DFT results

At the optPBE-vdW level, Zr substituting for Ta in TaNb2Ge6 (C222) (1 in 4) (remark: doubtful: it includes the strain energy of another functional's geometry) shows a substitution energy of -1.06 eV.

According to r²SCAN, Lu substituting for V in LaVO4 (P21/c) (1 in 4) has a net spin moment of the cell of 2 μB and a largest spin moment on one atom of 0.923 μB.

According to DD-r2SCANH, a manganese substitutional on lithium in Li3NbO4 (I-43m, cubic) (1 in 12) has a calculated gap between filled and empty levels of 2.579 eV, a net spin moment of the cell of 4 μB and a largest spin moment on one atom of 4.462 μB.

According to BEEF-vdW, corundum-type V2O3 (R-3c) has a volume of 10.3 Å³/atom. Experiment gives V2O3 (R-3c) a volume of 9.91 Å³/atom (diffraction).